Simulation summary

compound  space group  system  theory  remark  result  expt.
tetragonal Ge1 Rh2 Zn1  P4/mmm  -  r2SCAN  -  density of states within about 0.2 eV of the Fermi level 0.363 states/eV per atom; mean Fermi velocity 4.738 10⁵ m/s  -
tetragonal Ru1 Ta1 Ti1 W1  P4mm  -  N12-SX  -  computed band gap 0.0 eV  -
rhombohedral Al2 Ga3 N3 P2  R3m  -  PET-MAD-S 1.6 (machine-learned potential)  -  bulk modulus 126 GPa  -
monoclinic Co2 Fe3 Ni1  P2/m  -  r2SCAN  doubtful: it relaxed to a cell whose proportions differ from the given one's by over 8%  volume 11 Å³ per atom  -
trigonal C4 Nb1 Si1 Ti2  P3m1  -  PBEsol  -  elastic constant C33 314.2 GPa; elastic constant C44 44.85 GPa; Poisson's ratio (Hill average) 0.343; longitudinal speed of sound in a polycrystal 7.845 km/s; transverse speed of sound in a polycrystal 3.831 km/s; elastic Debye temperature 553.1 K  -
Ba2La2NaAgS6  Amm2  -  PBE0  -  computed band gap 3.5 eV  -
cubic Au7 Sn1  Fm-3m  -  r2SCAN-L  -  energy of formation 0.0 eV per atom  -
monoclinic Ge5 S1 Se1 Te3  Cm  ε_biax = -2% in the (001) plane  r2SCAN  -  energy relative to the unstrained cell 3.577 meV/atom; mean in-plane stress, positive in tension -1.129 GPa  -
rhombohedral ordered GaAs0.5Sb0.5  R-3m  -  r2SCAN  -  elastic constant C13 51.80 GPa; elastic constant C33 104.3 GPa; elastic constant C44 32.42 GPa; Poisson's ratio (Hill average) 0.320; longitudinal speed of sound in a polycrystal 4.062 km/s; transverse speed of sound in a polycrystal 2.088 km/s  -
Cd2OTe  I-42d  -1.5% biaxial strain in the (001) plane  optB88-vdW  -  density of states within about 0.2 eV of the Fermi level 0.125 states/eV per atom  -
InGa4As5  I-4m2  -  PBEsol  -  shear modulus (Hill average) 38.47 GPa; Young's modulus (Hill average) 96.58 GPa; elastic constant C11 124.0 GPa; elastic constant C12 24.46 GPa; elastic constant C13 48.16 GPa; elastic constant C33 102.5 GPa  -
orthorhombic Cd1 Cl4 Na2  Cmmm  -  r2SCAN  -  lowest optical phonon at the zone centre (negative if imaginary) 65.22 cm⁻¹; mean electronic relative permittivity 2.617; long-wavelength refractive index (mean over directions) 1.618  -
cubic Ni3 Pt1 Sb4 Sc4  P-43m  -  PBEsol  -  computed band gap 0.0 eV  -
wurtzite ZnTe  -  uniaxial strain ε = +3% along [0001]  PBEsol on HSE06 bands with spin–orbit coupling  -  electron mobility at 300 K (mean over directions) 1106 cm²/(V s); electron mobility at 300 K (along the stress) 1284 cm²/(V s); electron mobility at 300 K (across the stress, on average) 1017 cm²/(V s); hole mobility at 300 K (mean over directions) 198.0 cm²/(V s); hole mobility at 300 K (along the stress) 85.29 cm²/(V s); hole mobility at 300 K (across the stress, on average) 254.3 cm²/(V s)  unstrained ZnTe (F-43m): electron mobility = 340 cm²/(V s) (298 K); unstrained ZnTe (zinc blende, F-43m): hole mobility = 100 cm²/(V s) (approximate)
rhombohedral Al3 La1 Pt4  R-3m  -  PET-OMat-S (machine-learned potential)  -  shear modulus (Hill average) 51.68 GPa; Young's modulus (Hill average) 136.8 GPa; elastic constant C11 220.5 GPa; elastic constant C12 113.4 GPa; elastic constant C13 85.73 GPa; elastic constant C33 169.4 GPa  -
monoclinic Al2 As5 Ga2 In1  Cm  -  HSE06  -  lowest optical phonon at the zone centre (negative if imaginary) 58.12 cm⁻¹  -
SrSc2O4  C2/m  -  r2SCAN  doubtful: it includes the strain energy of another functional's geometry  energy of formation -3.5 eV per atom  -
hexagonal La1 Pt1 Sb1  P63/mmc  -  r2SCAN  -  computed band gap 0.0 eV  -
SrAl2Ge2O8  P-3  -  PET-OMat-S (machine-learned potential)  -  elastic constant C44 27.39 GPa; Poisson's ratio (Hill average) 0.312; longitudinal speed of sound in a polycrystal 6.021 km/s; transverse speed of sound in a polycrystal 3.149 km/s; elastic Debye temperature 424.2 K  -
tetragonal Al2 Cu3 Ta1  P4/mmm  -  LDA  -  computed band gap 0.0 eV  -
monoclinic ordered Hg0.25Zn0.75S  Cm  -  Stillinger-Weber (force field)  -  volume 21 Å³ per atom  -
rhombohedral F2 K1  R-3m  -  PBEsol  -  static permittivity 7  -
orthorhombic Mg1 O4 Sn1 Zn2  Pmm2  -  PBEsol  -  lowest optical phonon at the zone centre (negative if imaginary) 22.57 cm⁻¹  -
monoclinic As1 P1 Sb2 Sc4  P2/m  -  vdW-DF-cx  -  density of states within about 0.4 eV of the Fermi level 0.246 states/eV per atom  -
NaLi2VO4  I-42m  -  BLYP  -  mean electronic relative permittivity 3.124; long-wavelength refractive index (mean over directions) 1.768; birefringence (extraordinary less ordinary index) 0.031  -
GeSn  Pmma  -  LDA  -  computed band gap 0.0 eV  -
orthorhombic ordered Ge0.25Si0.75O2  Pmmm  -  HSE06  -  computed smallest direct gap 6.167 eV  -
rhombohedral As2 Cs2 Hg1 Na2  R-3m  -  PBEsol  doubtful  mean electronic relative permittivity 5.999; long-wavelength refractive index (mean over directions) 2.449  -
orthorhombic ordered In0.2Al0.8P  Imm2  [100]–[001] shear strain: +6.75%  r2SCAN+D3(BJ)  -  mean electronic relative permittivity 7.803; long-wavelength refractive index (mean over directions) 2.793  -
tetragonal Ge1 Pb1 Te4  I422  ε_biax = +0.5% in the (001) plane  LDA+SOC  -  computed band gap 0.0 eV  -
rhombohedral Cd2 Mg1 O5 Zn2  R3m  ε_biax = -2% in the (10-10) plane  HISS  -  volume 13 Å³ per atom  -
trigonal Li1 Lu1 S1 Te1  P3m1  -  MACE-MPA-0 (machine-learned potential)  -  elastic constant C44 11.12 GPa; Poisson's ratio (Hill average) 0.304; longitudinal speed of sound in a polycrystal 3.431 km/s; transverse speed of sound in a polycrystal 1.821 km/s; elastic Debye temperature 204.2 K  -